DFT results

FeB-type TiSi [Pnma] was studied in LDA, where its average DOS within approximately ±0.2 eV of the Fermi level equals 0.295 states/eV per atom.

Within HSE, Fr2LuAgBr6 [Fm-3m] (-0.75% uniaxial strain along [110]) is found to have a calculated E_gap of 4.3 eV.

Within HSE, In3AlN2SbP [Cm] is found to have an average DOS within approximately ±0.2 eV of the Fermi level of 0.052 states/eV per atom.

MgGe2I6 [C2/m] was studied in rVV10, where its ΔEf equals -0.9 eV per atom.

Within AM05, La2CuAu [R-3m] (on the lattice of La2PtAu) is found to have an average DOS within approximately ±0.2 eV of the Fermi level of 1.694 states/eV per atom and a Fermi-surface average of vF of 2.001 10⁵ m/s.

Within PBEsol+SOC, TiO3 [P6_322] (on the lattice of IrO3) (remark: doubtful: the run may have ended in a false, metastable or unconverged electronic or spin state) is found to have a net magnetic moment μ of 0.0 μB per atom.

ZrIrAuAl [F-43m] was studied in mBEEF, where its calculated E_gap equals 0.0 eV.

Ag3InGa2Te6 [C2] was studied in HSE, where its calculated E_gap equals 0.6 eV.

Within GGA-PBEsol, Mg5SeTe4 [I-4m2] (-1% biaxial strain in the (001) plane) is found to have an average volume per atom of 32 A^3/atom.

Within r²SCAN, Rb2PdAsP [P2_1/m] (-2.4% biaxial strain in the (001) plane) is found to have an a-axis lattice constant of 6.527 Å, a b lattice parameter of 5.971 Å, a c of 8.139 Å, a ρ of 4.344 g/cm³, a mean nearest-neighbour (NN) spacing of 2.777 Å and a shortest P–neighbor distance in the first coordination shell of 2.287 Å.

TaNb5N6 [R32] was studied in OFR2, where its average volume per atom equals 11 A^3/atom.

Within rSCAN, HgYAuGa [F-43m] is found to have a ΔEf of -0.5 eV per atom.

As measured, SnTiO3 (R-3) has a highest zone-centre phonon of 706 cm⁻¹ (powder, 300 K, Raman). ilmenite SnTiO3 was studied in GGA-PBEsol (remark: without LO-TO splitting), where its ω_max(Γ) equals 683 cm^-1.

Rb2P5N [Fmmm] was studied in LDA (remark: doubtful), where its average electron effective mass equals 0.76 m_e.

TaCo2Cu [P4/mmm] was studied in GGA-PBEsol, where its lowest ω_opt(Γ) (< 0 if imaginary) equals 145.9 cm^-1, its ab-plane electron-phonon resistivity at 300 K equals 10.34 uOhm cm, its phonon-limited resistivity along the c axis at 300 K equals 9.699 uOhm cm, its electron-phonon mass enhancement parameter λ equals 0.067 and its conduction-electron mean free path at 300 K equals 39.83 nm.

Within CAM-B3LYP, BeAg2SnTe4 [I-4] is found to have a calculated E_gap of 3.6 eV.

Rh3CuGa2 [P-3m1] was studied in r²SCAN, where its ρ equals 10.73 g/cm³, its mean nearest-neighbour (NN) spacing equals 2.550 Å, its a-axis lattice constant equals 4.205 Å, its c equals 5.174 Å and its mean bond length between the Cu site and its 14 nearest neighbours equals 2.736 Å.

AlB2P2As [Imm2] (-0.5% biaxial strain in the (100) plane) was studied in GGA-PBEsol, where its E_strained − E_unstrained equals 0.735 meV atom⁻¹ and its ⟨σ∥⟩ (tension positive) equals -1.529 GPa.

Sr2LuWO6 [C2/m] (+2.25% shear strain between [100] and [010]) was studied in MS1, where its average DOS within approximately ±0.2 eV of the Fermi level equals 0.348 states/eV per atom.

Measurements on Sc2MgS4 (Fd-3m) find a band gap of 3.0 eV (powder, 300 K, optical). Sc2MgS4 [R3m] was studied in HSE, where its calculated E_gap equals 1.8 eV.

Experiment gives BPO4 (I-4) a bulk modulus of 56 GPa (powder, high-pressure X-ray diffraction). cristobalite-type BPO4 [I-4] (at 8 GPa) was studied in GGA-PBEsol, where its incompressibility equals 86 GPa.

Ti2GeSi3 [P4/nmm] was studied in WC, where its average DOS within approximately ±0.4 eV of the Fermi level equals 0.815 states/eV per atom.

SbNS2Cl6 [Immm] was studied in r2SCAN+D3(BJ) (remark: without LO-TO splitting), where its ω_max(Γ) equals 1551 cm^-1.

Ba2ZrTiO6 [Fm-3m] was studied in GGA-PBEsol, where its polycrystalline shear modulus in the Voigt-Reuss-Hill approximation equals 105.1 GPa, its polycrystalline Young's modulus (Hill) equals 261.9 GPa, its Poisson's ratio νH in the Hill approximation equals 0.246, its isotropic aggregate VP equals 7.056 km/s and its shear sound speed (polycrystalline) equals 4.096 km/s.